Calculated properties

SiO₂ (silicon(IV) oxide) (I-42d, No. 122) / LDA / V/N 11 Å³ per atom; vs experiment: SiO2 (P3121): volume = 12.62 Å³/atom (diffraction)
VCr₂O₇ (P2₁, No. 4) / r2SCAN+U / V/N 15 Å³ per atom